Simulation summary

Crystal & Symmetry & System & Functional & Result & measured \\
\hline
SrLuAgSe3 & Cmcm & - & PET-OMAD-S (machine-learned potential) & lowest optical phonon at the zone centre (negative if imaginary) 34.62 cm⁻¹ & - \\
1T-SnSe2 & P-3m1 & -1% uniaxial strain along [0001] & r2SCAN+D3(BJ) & energy relative to the unstrained cell 0.254 meV/atom; uniaxial stress, positive in tension -0.272 GPa & - \\
Heusler Co2MnSb & Fm-3m, No. 225 & at 6 GPa & LDA & net magnetic moment 1.33 μB/atom & - \\
RbNaAl2Si2 & P4mm & - & PBEsol & formation energy -0.07 eV/atom & - \\
Ni3S & Cmcm & - & r²SCAN & volume 11.6 Å³/atom & - \\
MnSn4 & Fmmm, No. 69 & - & HSE12s & volume 26.8 Å³/atom & - \\
CsKPtC2 & P3m1, No. 156 & - & PET-OMat-S (machine-learned potential) & highest zone-centre vibration of the computed cell 1800 cm⁻¹ & - \\
PbZrO3 & P21/m, No. 11 & at 16 GPa & PET-OMat-S (machine-learned potential) & volume 12.7 Å³/atom & PbZrO3 (Pbam) at ambient pressure: volume 14.27 Å³/atom (100 K, diffraction) \\